| Formula | Symmetry | Case | Method | Remark | Result | measured |
|---|---|---|---|---|---|---|
| monoclinic N₃TiZr₂ | C2/m, #12 | C2/m ordering, 44% unlike pairs | BLYP | - | calculated band gap 0.00 eV | - |
| trigonal As₃In₈P₂Sb₃ | P3m1, #156 | - | MACE-MPA-0 (machine-learned potential) | - | average volume per atom 31.2 Å^3/atom | - |
| cubic K₄S₄Sn | P4̄3m, #215 | -0.75% (001) biaxial strain | RPBE | doubtful | harmonic average of the effective mass of holes over crystal directions 5.996 mₑ | - |
| GeTe | F-43m | - | rVV10 | - | N(E) within ~0.4 eV of E_F 0.291 states/eV per atom; relative energy (rocksalt phase = 0) 254.2 meV atom⁻¹ | - |
| trigonal Pb₃S₂Se | P3̄m1, #164 | uniaxially strained by -0.75% along [112̄0] | DFT-PBEsol | - | average volume per atom 26.5 Å^3/atom | - |
| antiperovskite CCo₃Zn | - | FM state | AM05 | - | N(E) within ~0.4 eV of E_F 0.959 states/eV per atom; degree of spin polarisation around E_F -23.14 %; largest atomic spin magnetic moment 0.245 Bohr magnetons | - |
| tetragonal BiNaO₆Zr₂ | P4mm, #99 | - | DFT-PBE | doubtful | harmonic average of the effective mass of holes over crystal directions 1.927 mₑ | - |
| InGaS3 | R3c | +3% biaxial strain in the (0001) plane | WC | - | calculated band gap 0.00 eV | unstrained InGaS3 (P61): band gap = 2.73 eV (imaging spectroscopic ellipsometry) |